Calculated properties

formula, symmetry, functional, result, observed
alpha-Gd, -, DFT-r2SCAN, Gd spin magnetic moment m_s 7.58 μB, "ordered moment = 6.44 μB (single crystal, for Gd, local 4f moment by spin density integration, below saturation at unstated measurement temperature, excludes conduction electron polarization, polarized neutron diffraction)"
GdAg2, I4/mmm, RPBE, Gd spin magnetic moment m_s 7.00 μB, -
C15 GdPt2, -, PBE0, Gd spin magnetic moment m_s 7.09 μB, -
GdScS3, Pnma, r2SCAN+rVV10, Gd spin magnetic moment m_s 6.97 μB, -
GdFeO3, Pnma, LAK, Gd spin magnetic moment m_s 6.91 μB; Fe spin magnetic moment m_s 3.90 μB, -
rock salt GdN, -, vdW-DF-cx, Gd spin magnetic moment m_s 6.86 μB, "GdN (Fm-3m): ordered moment = 7 μB (film, 79.4 nm, for Gd, SQUID saturation magnetisation)"
GdRh2Si2, I4/mmm, revPBE+D3, Gd spin magnetic moment m_s 7.01 μB, -
GdPt, Pnma, HSE06+D3, Gd spin magnetic moment m_s 7.05 μB, -